Computed values

With r²SCAN, we obtain for iron(III) iodate (P6_3, #173) a highest magnetic moment on any atom of 3.93 μB, a saturation magnetic polarisation J_s of 0.00 T and an energy gain of the FM state over the most stable alternative spin configuration of -11 meV per magnetic atom. When Fe(IO3)3 (P63) is measured, the ordered moment is 4.08 μB (for Fe, 1.6 K, neutron powder diffraction). With r²SCAN+U+rVV10, we obtain for MnO4Ti2 (I4_1/a, #88) a volume per atom of 12 A^3/atom. With HSE06 with spin-orbit coupling, we obtain for Br4S2Te2Zr3 (P2/m, #10) an offset of the smallest direct gap above the band gap from the HSE06 hybrid functional with spin-orbit interaction of 0.01 eV. Calculations on IrLi3 (Fm-3m, #225) with r²SCAN yield a crystallographic density D_x of 6.80 g/cc, an E_coh of 2.89 eV per atom and a Fermi-level density of states of 0.16 per eV per atom. With PBE, we obtain for B3CCo4Y (P2_1/m, #11) an E_f of -0.4 eV per atom. Calculations on Cl6K2Ni (P6_3mc, #186) with r²SCAN+rVV10 yield a crystallographic density D_x of 2.74 g/cc, an energy relative to the most stable decomposition products of 21 meV/atom and an E_coh of 3.08 eV per atom. With r²SCAN, we obtain for Sn3Sr5 (I4/mcm, #140) a volume per atom of 38 A^3/atom. Measurements on it find a volume of 36.60 Å³/atom (diffraction). Calculations on TaNF (P63/mmc) with r²SCAN yield a crystallographic density D_x of 9.85 g/cc, an energy relative to the most stable decomposition products of 114 meV/atom, an E_coh of 6.61 eV per atom and a Fermi-level density of states of 0.33 per eV per atom. Calculations on ordered Cs0.5Rb0.5CdI3 (P6_3/mmc, #194) with r²SCAN+rVV10 yield an E_f of -1.1 eV per atom. With r²SCAN+rVV10, we obtain for Cu2IO6 (C2/c) a crystallographic density D_x of 6.00 g/cc and an E_coh of 3.43 eV per atom. With r²SCAN+D4, we obtain for BrIrSe (Pnma, #62) (nonmagnetic calculation) a crystallographic density D_x of 8.69 g/cc. With r²SCAN, we obtain for Ba4Mo9S22 (P-1) an E_f of -1.3 eV per atom.